{"compound": "Sr2ZrSnO6", "space_group": "P4/m, tetragonal", "system": "biaxial ε_∥ = +0.5%, (110) plane", "method": "PBEsol", "volume [Å³ per atom]": 14}
{"compound": "PdIn2Zn", "space_group": "Pmm2", "method": "MACE-MPA-0 (machine-learned potential)", "volume [Å³ per atom]": 19}
{"compound": "B2NSb", "space_group": "P-6m2, hexagonal", "method": "vdW-DF-C09", "volume [Å³ per atom]": 15}
{"compound": "Cs2AgInCl6", "space_group": "Fm-3m, cubic", "system": "in the unit cell of Cs2AgInBr6", "method": "HSE06", "calculated smallest direct gap [eV]": 2.777}
{"compound": "MnFeAlAs", "space_group": "P21", "system": "+2% uniaxial strain along [100]", "method": "LDA", "magnetic moment [μB per atom]": 0.7}
{"compound": "MgCd2SnO4", "space_group": "Amm2, orthorhombic", "system": "uniaxial [010] strain of -2%", "method": "r2SCAN+D3(BJ)", "hole mass (harmonic mean over directions) [m_e]": 0.637, "energy relative to the unstrained cell [meV/atom]": 1.449, "uniaxial stress, positive in tension [GPa]": -1.453}
{"compound": "Pt2HgTe3", "space_group": "P-3m1, trigonal", "method": "r2SCAN", "volume [Å³ per atom]": 25}
{"compound": "Li3Ag2F5", "space_group": "Immm", "method": "PBEsol", "remark": "without LO-TO splitting", "highest zone-center phonon [cm⁻¹]": 538}
{"compound": "ZrTi3N4", "space_group": "Imma, orthorhombic", "method": "PBE", "volume [Å³ per atom]": 10}
{"compound": "SnBiBr", "space_group": "P3m1, trigonal", "method": "r2SCAN+rVV10", "density [g/cm³]": 7.542, "mean distance to the nearest neighbour [Å]": 3.098, "lattice constant a [Å]": 3.707, "lattice constant c [Å]": 7.542, "mean distance from the Bi site to its 3 nearest neighbours [Å]": 3.256}
{"compound": "β-tin Ge", "experiment": "Ge (Fd-3m): volume = 22.64 Å³/atom (298 K, diffraction)", "method": "PET-OMAD-S (machine-learned potential)", "volume [Å³ per atom]": 18}
{"compound": "TiMo3Se4Te4", "space_group": "P3m1, trigonal", "method": "PBE+D3(BJ)", "volume [Å³ per atom]": 22}
{"compound": "PtCoNi2Si8", "space_group": "R3m, rhombohedral", "system": "under 6 GPa pressure", "method": "PBE", "density of states within about 0.4 eV of the Fermi level [states/eV per atom]": 0.218}
{"compound": "9R Li", "space_group": "R-3m", "system": "+2% uniaxial strain along [0001]", "experiment": "unstrained Li (R-3m): volume = 21.06 Å³/atom (20 K, diffraction)", "method": "PBEsol", "volume [Å³ per atom]": 20}
{"compound": "WSe2", "system": "freestanding sheet", "method": "PBE", "electron affinity [eV]": 3.5}
{"compound": "Si5C4Ge", "space_group": "I-4m2, tetragonal", "method": "MACE-MPA-0 (machine-learned potential)", "bulk modulus [GPa]": 170}
{"compound": "Si3C2Ge", "space_group": "P63mc, hexagonal", "method": "rev-vdW-DF2", "volume [Å³ per atom]": 14}
{"compound": "Ti2Re2SSe7", "space_group": "P3m1, trigonal", "method": "rev-vdW-DF2", "volume [Å³ per atom]": 21}
{"compound": "SrNbSbS6", "space_group": "P312", "system": "+1.5% uniaxial strain along [0001]", "method": "MACE-MPA-0 (machine-learned potential)", "energy relative to the unstrained cell [meV/atom]": 0.515, "uniaxial stress, positive in tension [GPa]": 0.425}
{"compound": "Pb2Hg3S4Se", "space_group": "Imm2, orthorhombic", "method": "PBEsol", "calculated band gap [eV]": 0.5}
{"compound": "β-BeO", "system": "biaxial ε_∥ = +1%, (001) plane", "experiment": "unstrained BeO (bromellite, P63mc): highest zone-centre phonon = 1097 cm⁻¹ (Raman)", "method": "PBE", "remark": "without LO-TO splitting", "highest zone-center phonon [cm⁻¹]": 950}
{"compound": "CsRbPdIBr5", "space_group": "Imm2, orthorhombic", "method": "LDA", "remark": "doubtful: the gap is so narrow that the bands may be inverted", "hole mass (harmonic mean over directions) [m_e]": 0.922}
{"compound": "lithium niobate-type ZnGeO3", "system": "+2% biaxial strain parallel to (0001), zero out-of-plane strain", "method": "PBEsol", "calculated smallest direct gap [eV]": 1.286}
{"compound": "Cs2Zn3N2Se", "space_group": "P6/mmm, hexagonal", "method": "HSE06@PBE", "calculated band gap [eV]": 1.0}